Simulation summary

According to r²SCAN+rVV10, SnMgNa2Te4 (I-42m) has a volume of 37.2 Å³ per atom.
According to HSE06, VMgLiO4 (Cmcm) has a theoretical band gap of 4.92 eV. Experimentally, it has a band gap of 3.43 eV (powder, UV-Vis diffuse reflectance).
At the r²SCAN level, sodium bismuth titanate (NaBiTi2O6) (R-3) shows a net moment of 0.00 μB per atom.
According to r²SCAN, Sr2BaBr5Cl (Amm2) has a theoretical least direct gap of 4.44 eV.